Computed values

When Ta₃Cr₂ (R3̄m, #166) is calculated with hybrid DFT (HSE06), the mean atomic volume is 15.4 Å³ per atom.
When AgLaCoAl2 (P4/mmm) is calculated with DFT (PBEsol) (remark: without LO-TO splitting), the highest-frequency Γ mode without LO–TO splitting is 474 cm-1.
We ran mBEEF on cubic BAs (F4̄3m, #216) and found that its mean atomic volume is 13.6 Å³ per atom. In experiments on it, the volume is 13.63 Å³/atom (diffraction).
We ran DFT (r2SCAN) on La₂LiCuZn₄ (Amm2, #38) and found that its density ρ is 6.500 g cm⁻³, its mean NN distance is 2.674 Å, its a-axis lattice constant is 7.032 Å, its unit-cell parameter b is 4.558 Å, its c-axis length is 9.720 Å and its Li-site bond length averaged over the 9 nearest neighbours is 2.806 Å.
When CaAg₂SiSTe₃ (Cm, #8) is calculated with evGW@r2SCAN, the theoretical E_g (direct) is 2.508 eV.
We ran hybrid DFT (HSE06) on SrGeV₂O₈ (P3̄, #147) and found that its theoretical E_g (direct) is 4.910 eV.
When YRu2Zn2C (P4/mmm) is calculated with DFT (r2SCAN), the E_f is -0.35 eV per atom.
We ran r2SCAN+rVV10 on ordered Mg₀.₅Zn₀.₅SiP₂ (Cm, #8) and found that its mean atomic volume is 19.8 Å³ per atom.
We ran r2SCAN+D3(BJ)-ATM+SOC on TaTiRu₁₀ (Imm2, #44) (remark: doubtful: it includes the strain energy of another functional's geometry) and found that its E_f is -0.11 eV per atom.
We ran DFT (r2SCAN) on NaCdPSe₄ (I4̄, #82) and found that its frequency of the lowest Γ-point optical mode (negative values denote imaginary frequencies) is 20.58 cm-1, its orientationally averaged electronic relative permittivity ε_r,∞ is 4.667, its long-wavelength index of refraction (isotropic average) is 2.160 and its birefringence (n_e − n_o) is -0.014.
We ran DFT (PBEsol) on ScAlN2 (C2/m) and found that its Debye temperature from elastic wave velocities is 703.3 K.
When Ru₃Rh (Pmm2, #25) is calculated with r2SCAN+rVV10, the density of electronic states g(E) within roughly 0.2 eV on either side of the Fermi level is 0.847 states/eV per atom, the average Fermi velocity is 5.318 10⁵ m/s, the orientationally averaged unscreened plasma frequency is 7.597 eV and the ρ × λ (directional average) is 5.339 10⁻¹⁶ Ω m².